Sn2Pb2Se2TeS [No. 8] (under uniaxial strain of -0.8% in the [010] direction) was studied in HSE06, where its length of lattice vector a equals 14.68 angstrom, its unit-cell parameter b equals 4.296 angstrom, its cell length c equals 7.489 angstrom, its density ρ equals 6.914 g/cm3, its ⟨dNN⟩ equals 2.913 angstrom and its shortest Te–neighbor distance in the first coordination shell equals 3.039 angstrom. Within HSE06, PdTaGe [No. 187] (remark: doubtful) is found to have an average electron speed at the Fermi level of 3.813 10⁵ m/s. Within PET-OMat-S (machine-learned potential), Hg3CdMgSe5 [No. 160] is found to have a Hill shear modulus of 14.91 GPa, an isotropic Young's modulus in the Voigt–Reuss–Hill (VRH) scheme of 40.04 GPa, a C11 of 67.99 GPa, a C12 of 32.91 GPa, a C13 of 27.65 GPa and a C33 of 70.27 GPa. zinc-blende BeTe (under uniaxial strain of -0.5% in the [001] direction) was studied in r²SCAN, where its volume equals 22.6 Å3/atom. Within r²SCAN, Cd3MgSe2Te2 [No. 35] is found to have a bulk elastic modulus of 45 GPa. LaLi2KP2 [No. 164] was studied in HSE06, where its computed band-gap energy equals 1.62 eV. NiVP2 [P63/mmc] was studied in LDA, where its enthalpy of formation equals -0.75 eV per atom. Within HSE06+D3(BJ), SiGe3S4 [Cm] is found to have an enthalpy of formation of -0.40 eV per atom. Within PET-MAD-S 1.6 (machine-learned potential), rock-salt SnTe [Fm-3m] (+1% uniaxial strain along [110]) (remark: without LO-TO splitting) is found to have an ω_max(Γ) of 12 cm^-1. As measured, unstrained SnTe (rock salt, Fm-3m) has a zone-centre TO phonon of 3.2 meV (4 K). InSc2La [No. 123] was studied in GGA-PBEsol, where its near-Fermi-level density of states (DOS, window half-width ≈ 0.2 eV) equals 0.942 states/eV per atom and its average electron speed at the Fermi level equals 2.940 10⁵ m/s. Ba2H3Br [No. 164] (shear strain of +3% between the [11-20] and [1-100] directions) was studied in r²SCAN, where its computed band-gap energy equals 2.65 eV. Within HSE06, Cu4Ni6LuLa [No. 191] is found to have a computed band-gap energy of 0.00 eV. tetragonal KN3 was studied in r²SCAN, where its computed smallest valence-to-conduction band gap at the same k-point equals 4.675 eV. SnPbNa2Cl6 [No. 146] was studied in GGA-PBEsol (remark: doubtful), where its electron band mass equals 1.02 mₑ. WC-type NbN [P-6m2] (-2% uniaxial strain along [11-20]) was studied in r²SCAN, where its volume equals 10.7 Å3/atom. As measured, unstrained NbN (P-6m2) has a volume of 10.44 Å³/atom (diffraction). ZnCoY2C [No. 123] was studied in r²SCAN, where its ρλ along the c-axis equals 8.363 10⁻¹⁶ Ω m².